DFT results

wurtzite aluminium phosphide [P6_3mc] / LDA / hole effective mass mh* harmonically averaged over directions 0.442 m₀
beta-trilithium antimonide, ε_[110] = +1.6%, uniaxial / PBE / hole effective mass mh* harmonically averaged over directions 0.274 m₀
zinc-blende aluminium antimonide / PBEsol / hole effective mass mh* harmonically averaged over directions 0.174 m₀ / Voigt–Reuss–Hill shear modulus 29.17 GPa / Young's modulus (Voigt–Reuss–Hill average) 74.10 GPa / second-order elastic constant C11 80.73 GPa / second-order elastic constant C12 40.17 GPa [measured: hole mass 0.4 m_e (zincblende, 300 K), shear modulus 31.9 GPa, Young's modulus 83 GPa (polycrystal, 298 K), C11 89.4 GPa (300 K), C12 43.4 GPa]
rhombohedral Li1 S2 Sc1 [R-3m], at p = 8 GPa / LDA / hole effective mass mh* harmonically averaged over directions 0.629 m₀
rhombohedral N2 Na1 Sb1 [R-3m] / LDA / hole effective mass mh* harmonically averaged over directions 1.657 m₀
corundum-type indium sulphide / rSCAN / hole effective mass mh* harmonically averaged over directions 0.706 m₀
cubic As1 Li1 Mg1 [F-43m] / LDA+SOC / hole effective mass mh* harmonically averaged over directions 0.272 m₀
tetragonal Mg1 Te2 Zn1 [P-4m2] / PBE+D3 / hole effective mass mh* harmonically averaged over directions 0.271 m₀
trigonal Al1 Ga1 N3 Sc1 [P3m1] / r2SCAN / hole effective mass mh* harmonically averaged over directions 0.700 m₀ / Voigt–Reuss–Hill shear modulus 149.3 GPa / Young's modulus (Voigt–Reuss–Hill average) 370.5 GPa / second-order elastic constant C11 483.2 GPa / second-order elastic constant C12 135.2 GPa
InAl2P2As [P3m1] / PBEsol / hole effective mass mh* harmonically averaged over directions 0.222 m₀ / Voigt–Reuss–Hill shear modulus 37.65 GPa / Young's modulus (Voigt–Reuss–Hill average) 96.62 GPa / second-order elastic constant C11 130.8 GPa / second-order elastic constant C12 48.30 GPa
BN [F-43m], +2% biaxial strain in the (001) plane / non-SCC DFTB (tight binding) / hole effective mass mh* harmonically averaged over directions 0.640 m₀ / strain energy per atom 10.45 meV atom⁻¹ / avg. in-plane stress (+ = tension) 12.63 GPa
GaBAsSb [R3m] / r2SCAN / hole effective mass mh* harmonically averaged over directions 0.158 m₀
rock-salt strontium sulphide [Fm-3m], (001)-plane biaxial strain: -1.5% / PBE / hole effective mass mh* harmonically averaged over directions 0.512 m₀
tetragonal Mg1 Se3 Zn2 [I-4m2] / TPSS / hole effective mass mh* harmonically averaged over directions 0.338 m₀
Cd3HgS4 [P-4m2] / PBE / hole effective mass mh* harmonically averaged over directions 0.198 m₀
rhombohedral B1 In1 P1 Sb1 [R3m], (0001)-plane biaxial strain: +1.5% / PBEsol / hole effective mass mh* harmonically averaged over directions 0.140 m₀ / Voigt–Reuss–Hill shear modulus 44.81 GPa / Young's modulus (Voigt–Reuss–Hill average) 110.7 GPa / second-order elastic constant C11 129.1 GPa / second-order elastic constant C12 34.03 GPa
rhombohedral Al1 In1 O3 [R3m], (0001)-plane biaxial strain: -2.4% / PW91 (remark: doubtful) / hole effective mass mh* harmonically averaged over directions 1.520 m₀
tetragonal Al1 Ga1 P2 [P-4m2], (001)-plane biaxial strain: -2% / PBEsol / hole effective mass mh* harmonically averaged over directions 0.272 m₀ / Voigt–Reuss–Hill shear modulus 49.09 GPa / Young's modulus (Voigt–Reuss–Hill average) 125.5 GPa / second-order elastic constant C11 173.6 GPa / second-order elastic constant C12 38.88 GPa
ScAlN2 [R3m], +1.6% uniaxial strain along [1-100], other dimensions held / LAK (remark: doubtful) / hole effective mass mh* harmonically averaged over directions 2.212 m₀
cubic zinc(II) sulfide [F-43m], cell parameters taken from ZnSe / rSCAN / hole effective mass mh* harmonically averaged over directions 0.382 m₀ [measured: unstrained ZnS (zincblende, F-43m): hole mass 0.59 m_e (300 K)]
1T-tin(IV) sulfide / r2SCAN+D3(BJ) (remark: doubtful) / hole effective mass mh* harmonically averaged over directions 0.607 m₀
tetragonal Mg1 O3 Zn2 [I-4m2], uniaxial ε_[001] = +4.5%, ε⊥ = 0 / PBE+D3(BJ) / hole effective mass mh* harmonically averaged over directions 0.665 m₀
cristobalite-like germanium(IV) selenide [I-42d] / PBEsol / hole effective mass mh* harmonically averaged over directions 0.382 m₀ / Voigt–Reuss–Hill shear modulus 11.18 GPa / Young's modulus (Voigt–Reuss–Hill average) 27.84 GPa / second-order elastic constant C11 34.85 GPa / second-order elastic constant C12 -0.80 GPa [measured: GeSe2 (amorphous): shear modulus 11 GPa, Young's modulus 27.5 GPa]
trigonal As2 Ca1 Mg2 [P-3m1] / PBEsol+D3(BJ) / hole effective mass mh* harmonically averaged over directions 0.227 m₀